Simulation summary

When InP (F-43m) is measured, the work function is 4.8 eV. According to PBE+D3(BJ), a freestanding sheet of tetragonal InP (P4/nmm) (thickness 1 layer) (remark: doubtful) has a work function φ of 5.7 eV. According to PBEsol, the (110) surface of YVRu2 (P4/mmm) (6.5 Å film) has a work function φ of 3.7 eV. When HfSi2 (Cmcm) is measured, the work function is 4.51 eV (298 K). According to PBEsol, a (100)-oriented C49 HfSi2 surface (Cmcm) (slab thickness = 9.1 Å) has a work function φ of 4.6 eV. According to PBE, a (110) film of TiAu (about 7 Å thick) has a work function φ of 4.0 eV. At the PBEsol level, a (001)-oriented MnP-type ZrTe surface (slab thickness = 10.5 Å) shows a work function φ of 3.9 eV. At the PBEsol level, an iodine-on-tellurium substitution (I_Te) (site 1 of 3) in a sheet of ordered Sb2S1.5Te1.5 (on 1 of 6 sublattice sites) (remark: doubtful) shows a work function φ of 4.9 eV. At the RPBE level, the (11-20) surface of CoZnAsBr (R3m) (5.3 Å film) shows a work function φ of 4.6 eV. When the (110) surface of W (Im-3m) is measured, the work function is 5.25 eV (bcc, (110) face, thermionic emission). According to PBE, the (110) surface of W (Im-3m) (13.4 Å film) has a work function φ of 4.8 eV. At the RPBE level, a (001)-oriented orthorhombic CuAl2 surface (Immm) (slab thickness = 12.4 Å) shows a work function φ of 3.9 eV. According to PBE+D3(BJ), a freestanding sheet of orthorhombic VMoS4 (Pmmn) (2-layer slab) has a work function φ of 6.0 eV. According to PBE, a (010)-oriented orthorhombic ordered PdSi0.5Ge0.5 surface (Pmc21) (slab thickness = 6.2 Å) has a work function φ of 4.3 eV. At the PBE level, a (110)-oriented monoclinic ordered TiSi0.5Ge0.5 surface (P2/m) (slab thickness = 6.8 Å) shows a work function φ of 4.3 eV. According to PBEsol, a (010)-oriented orthorhombic ordered NiGe0.5Si0.5 surface (Pmn21) (slab thickness = 16.0 Å) has a work function φ of 4.7 eV. According to r2SCAN, a (110)-oriented orthorhombic SnAgAu2 surface (Cmcm) (slab thickness = 10.2 Å) (remark: doubtful) has a work function φ of 4.7 eV. According to PBE, a (100)-oriented orthorhombic NiCoSi surface (Pmn21) (slab thickness = 5.5 Å) has a work function φ of 4.9 eV. According to PBE, a silicon-on-antimony substitution (Si_Sb) in a sheet of BiSbSeTe2 (on 1 of 4 sublattice sites) (remark: doubtful) has a work function φ of 4.7 eV.